{"formula": "Sc2GaN3", "sg": "I4/mmm", "case": "+2% biaxial strain in the (001) plane", "xc": "PBEsol", "volume [Å³ per atom]": 10.9}
{"formula": "orthorhombic Ba2FeO3", "sg": "Immm", "xc": "LDA", "energy of formation [eV per atom]": -2.61}
{"formula": "rhombohedral MgCdHg3S5", "sg": "R3m", "xc": "HSE06", "volume [Å³ per atom]": 25.2}
{"formula": "Heusler NbRu2Al", "case": "ε = +1.6% along [001], all other strain components zero", "xc": "SevenNet-0 (machine-learned potential)", "remark": "without LO-TO splitting", "top optical phonon [cm⁻¹]": 255}
{"formula": "Ba4SrTe5", "sg": "R-3m", "case": "+2.4% uniaxial strain along [0001]", "xc": "PBEsol", "lowest optical phonon at the zone centre (negative if imaginary) [cm⁻¹]": 34.87}
{"formula": "cubic Cu3InC", "sg": "Pm-3m", "case": "at the lattice parameters of Ni3InC", "xc": "PBEsol", "remark": "without LO-TO splitting", "top optical phonon [cm⁻¹]": 700}
{"formula": "trigonal Na2BaS2", "sg": "P-3m1", "xc": "PBEsol", "remark": "without LO-TO splitting", "top optical phonon [cm⁻¹]": 220}
{"formula": "Rb2Ca2AsSb", "sg": "P4mm", "xc": "PBEsol", "bulk modulus [GPa]": 20}
{"formula": "magnesite (magnesium carbonate)", "case": "ε_[1-100] = -4.5%, uniaxial", "xc": "PET-OMat-S+D3(BJ) (machine-learned potential)", "energy relative to the unstrained cell [meV/atom]": 13.63, "uniaxial stress, positive in tension [GPa]": -10.09}
{"formula": "CrB-type vanadium monoboride", "case": "ε_biax = +1.2% in the (100) plane", "xc": "HSE06", "calculated band gap [eV]": 0.00, "experiment": "unstrained VB (Cmcm): band gap 0 eV (metallic, no gap)"}
{"formula": "hexagonal Zr6NiGa2", "sg": "P-62m", "case": "at a pressure of 4 GPa", "xc": "PBEsol", "remark": "without LO-TO splitting", "top optical phonon [cm⁻¹]": 234}
{"formula": "Mg6LaTi", "sg": "P4/mmm", "xc": "LDA+SOC", "remark": "not the ground state", "net moment [μB per atom]": 0.00}
{"formula": "TiAuB", "sg": "P-3m1", "xc": "MACE-MPA-0 (machine-learned potential)", "shear modulus (Hill average) [GPa]": 32.06, "Young's modulus (Hill average) [GPa]": 84.73, "elastic constant C11 [GPa]": 220.6, "elastic constant C12 [GPa]": 71.76, "elastic constant C13 [GPa]": 37.88, "elastic constant C33 [GPa]": 78.61}
{"formula": "rhombohedral Rb3MoO3F3", "sg": "R3", "xc": "HSE06", "volume [Å³ per atom]": 19.4}
{"formula": "BeZn3S4", "sg": "P-43m", "xc": "HSEsol", "calculated band gap [eV]": 3.88}
{"formula": "KLaSe2", "sg": "P63/mmc", "xc": "SevenNet-0 (machine-learned potential)", "bulk modulus [GPa]": 31}
{"formula": "rhombohedral NiSnF6", "sg": "R-3", "xc": "PBEsol", "remark": "without LO-TO splitting", "top optical phonon [cm⁻¹]": 575}
{"formula": "cubic ScAlF6", "sg": "Fm-3m", "xc": "PET-MAD-S 1.6 (machine-learned potential)", "volume [Å³ per atom]": 13.9}
{"formula": "orthorhombic Ti2GaB3", "sg": "Imm2", "xc": "MS0", "density of states within about 0.4 eV of the Fermi level [states/eV per atom]": 0.181}
{"formula": "BaGeO3", "sg": "R-3", "case": "+1% biaxial strain in the (11-20) plane", "xc": "rigid-ion Morse (force field)", "volume [Å³ per atom]": 14.2}
{"formula": "wolframite-type scandium orthotantalate", "sg": "P2/c", "xc": "HSE12s", "lowest optical phonon at the zone centre (negative if imaginary) [cm⁻¹]": 123.2}
{"formula": "ZrSi2Ge", "sg": "I4/mmm", "case": "on the lattice of ZrGa2Ge", "xc": "MS-PBEl", "density of states within about 0.2 eV of the Fermi level [states/eV per atom]": 0.529, "mean Fermi velocity [10⁵ m/s]": 5.731}
{"formula": "rhombohedral InGa2AlO6", "sg": "R-3", "case": "ε_biax = +1.5% in the (0001) plane", "xc": "HSE06", "calculated band gap [eV]": 4.10}
{"formula": "monoclinic SrPb2O2Cl2", "sg": "C2/m", "xc": "HSE06", "calculated band gap [eV]": 3.38}
{"formula": "tetragonal CuGa3P2Te2", "sg": "P-4m2", "case": "at the lattice parameters of CuGa3P2Se2", "xc": "r2SCAN", "calculated smallest direct gap [eV]": 0.444}
{"formula": "PtSn2", "sg": "Pnnm", "xc": "MS-B86bl", "density of states within about 0.2 eV of the Fermi level [states/eV per atom]": 0.467}
{"formula": "K2PtF6", "sg": "Fm-3m", "xc": "HSE06", "calculated smallest direct gap [eV]": 4.969}
{"formula": "rhombohedral InAlN2", "sg": "R-3m", "case": "at a pressure of 10 GPa", "xc": "PBEsol", "volume [Å³ per atom]": 10.0}
{"formula": "tetragonal RuGa3", "sg": "P42/mnm", "xc": "HISS", "calculated band gap [eV]": 0.93}
{"formula": "monoclinic zinc tungsten oxide", "case": "ε_[010] = +2%, uniaxial", "xc": "HSE06", "lattice constant a [Å]": 4.679, "lattice constant b [Å]": 5.865, "lattice constant c [Å]": 4.881, "density [g/cm³]": 7.768, "mean distance to the nearest neighbour [Å]": 1.861, "shortest distance from O to its first shell of neighbours [Å]": 1.779, "experiment": "ZnWO4 (wolframite, P2/c): a = 4.68, b = 5.712, c = 4.933 Å (powder x-ray diffraction, on the paper's own axes); unstrained ZnWO4 (P2/c): density 7.87 g/cm³"}
{"formula": "cubic FeIr7", "sg": "Fm-3m", "case": "at a pressure of 5 GPa", "xc": "BEEF-vdW", "remark": "not the ground state", "spin polarisation near the Fermi level [%]": 14.72, "largest spin moment on one atom [μB]": 3.079}
{"formula": "Ta2Ti2GeSi", "sg": "P4mm", "xc": "LAK", "energy of formation [eV per atom]": -0.48}